DFT results

Compound; Space group; Case; measured; Functional; Remark; Result
diamond-cubic germanium; -; -; Poisson's ratio 0.26 (296 K), Knoop hardness 800 kgf/mm² (diamond, 298 K), longitudinal speed of sound 5.295 km/s (cubic, 0 K), transverse speed of sound 3.26 km/s, Debye temperature 370 K (diamond); r2SCAN; -; "Hill-averaged Poisson ratio 0.201; empirically estimated Vickers hardness 8.296 GPa; speed of sound (longitudinal, polycrystalline) 5.281 km s⁻¹; polycrystalline transverse sound velocity 3.231 km s⁻¹; θD from the mean sound velocity 373.9 K"
LaIn3; Pm-3m; -; Debye temperature 168.5 K (calorimetric, from lattice specific heat above 20 K); PBEsol; -; "Hill-averaged Poisson ratio 0.264; speed of sound (longitudinal, polycrystalline) 3.654 km s⁻¹; polycrystalline transverse sound velocity 2.070 km s⁻¹; θD from the mean sound velocity 231.2 K"
L12 AuCu3; -; in the PdCu3 lattice; unstrained AuCu3 (Pm-3m): Debye temperature 284 K; PBE; -; "Hill-averaged Poisson ratio 0.357; speed of sound (longitudinal, polycrystalline) 4.532 km s⁻¹; polycrystalline transverse sound velocity 2.139 km s⁻¹; θD from the mean sound velocity 305.6 K"
aluminium antimonide; F-43m; in the GaSb lattice; unstrained AlSb (F-43m): Poisson's ratio 0.268 (isotropic average of measured elastic constants), longitudinal speed of sound 4.85 km/s (298 K), transverse speed of sound 2.84 km/s, Debye temperature 294 K; PBEsol; -; "Hill-averaged Poisson ratio 0.289; speed of sound (longitudinal, polycrystalline) 4.760 km s⁻¹; polycrystalline transverse sound velocity 2.595 km s⁻¹; θD from the mean sound velocity 282.0 K"
rock-salt HfC; Fm-3m; -; Poisson's ratio 0.166 (ceramic), Debye temperature 553 K (from elastic constants, per gram-atom of alloy); PBE+SOC; -; "Hill-averaged Poisson ratio 0.191; speed of sound (longitudinal, polycrystalline) 6.160 km s⁻¹; polycrystalline transverse sound velocity 3.806 km s⁻¹; θD from the mean sound velocity 537.9 K"
low cristobalite (silicon(IV) oxide); -; -; Poisson's ratio -0.169 (alpha cristobalite); PBE; doubtful; Hill-averaged Poisson ratio -0.223
sodium hexafluorophosphate; Fm-3m; -; -; PBEsol; -; "Hill-averaged Poisson ratio 0.317; speed of sound (longitudinal, polycrystalline) 3.888 km s⁻¹; polycrystalline transverse sound velocity 2.011 km s⁻¹; θD from the mean sound velocity 270.4 K"
cubic perovskite PbMoO3; Pm-3m; in the BaMoO3 lattice; -; r2SCAN; -; "Hill-averaged Poisson ratio 0.374; speed of sound (longitudinal, polycrystalline) 5.161 km s⁻¹; polycrystalline transverse sound velocity 2.318 km s⁻¹; θD from the mean sound velocity 329.4 K"
indium monoantimonide; F-43m; in the GaSb lattice; "unstrained InSb (F-43m): Poisson's ratio 0.298 (isotropic average of measured elastic constants), longitudinal speed of sound 3.7 km/s, transverse speed of sound 1.91 km/s (293 K); unstrained InSb (zinc blende, F-43m): Debye temperature 206 K (average value)"; PBEsol+D3(BJ); -; "Hill-averaged Poisson ratio 0.434; speed of sound (longitudinal, polycrystalline) 4.248 km s⁻¹; polycrystalline transverse sound velocity 1.447 km s⁻¹; θD from the mean sound velocity 162.1 K"
zinc-blende indium monophosphide; F-43m; -; "Poisson's ratio 0.369 (zincblende, 300 K, stress and strain within {111} plane; derived from measured elastic constants, ultrasonic wave velocity), nanoindentation hardness 5.1 GPa, longitudinal speed of sound 5.13 km/s (zincblende, 300 K), transverse speed of sound 3.1 km/s, Debye temperature 321 K (zincblende, 0 K)"; PBE; -; "Hill-averaged Poisson ratio 0.276; empirically estimated Vickers hardness 4.717 GPa; speed of sound (longitudinal, polycrystalline) 4.702 km s⁻¹; polycrystalline transverse sound velocity 2.614 km s⁻¹; θD from the mean sound velocity 290.8 K"
HLuO2; Pa-3; -; -; PBEsol; -; "Hill-averaged Poisson ratio 0.298; speed of sound (longitudinal, polycrystalline) 5.552 km s⁻¹; polycrystalline transverse sound velocity 2.978 km s⁻¹; θD from the mean sound velocity 459.8 K"
Cr3Si; Pm-3n; -; "Poisson's ratio 0.286; Cr3Si (Pm-3n): Debye temperature 439 K (film, Bloch-Grüneisen fit with parallel resistor, resistivity fit)"; PBE; -; "Hill-averaged Poisson ratio 0.239; speed of sound (longitudinal, polycrystalline) 8.264 km s⁻¹; polycrystalline transverse sound velocity 4.841 km s⁻¹; θD from the mean sound velocity 708.2 K"
strontium tin oxide; Pm-3m; in the BaSnO3 lattice; -; LDA; -; "Hill-averaged Poisson ratio 0.231; speed of sound (longitudinal, polycrystalline) 6.369 km s⁻¹; polycrystalline transverse sound velocity 3.769 km s⁻¹; θD from the mean sound velocity 521.0 K"
rock-salt rubidium fluoride; Fm-3m; -; Poisson's ratio 0.299 (NaCl structure, polycrystal, 298 K, Voigt-Reuss-Hill average of single-crystal constants, from single-crystal elastic constants), longitudinal speed of sound 3.42 km/s (rock salt, polycrystal), transverse speed of sound 1.82 km/s (rock salt, polycrystal), Debye temperature 228 K; PBE; -; "Hill-averaged Poisson ratio 0.281; speed of sound (longitudinal, polycrystalline) 3.391 km s⁻¹; polycrystalline transverse sound velocity 1.871 km s⁻¹; θD from the mean sound velocity 216.3 K"
magnesium monoxide; F-43m; in the ZnO lattice; "unstrained MgO (Fm-3m): Debye temperature 950 K (from elastic constants, approximate value); unstrained MgO (cubic, Fm-3m): Poisson's ratio 0.18; unstrained MgO (rock salt, Fm-3m): longitudinal speed of sound 9.696 km/s (293 K, Hill average of single-crystal constants, resonance), transverse speed of sound 6.046 km/s (298 K, Hill average from single-crystal constants, ultrasonic pulse)"; PBEsol; -; "Hill-averaged Poisson ratio 0.339; speed of sound (longitudinal, polycrystalline) 8.142 km s⁻¹; polycrystalline transverse sound velocity 4.021 km s⁻¹; θD from the mean sound velocity 589.7 K"
tungstia; Pm-3m; -; WO3 (phase not stated): Debye temperature 380 K (1 to 55 K, calorimetric, heat capacity); r2SCAN+SOC; -; "Hill-averaged Poisson ratio 0.272; speed of sound (longitudinal, polycrystalline) 7.905 km s⁻¹; polycrystalline transverse sound velocity 4.424 km s⁻¹; θD from the mean sound velocity 613.2 K"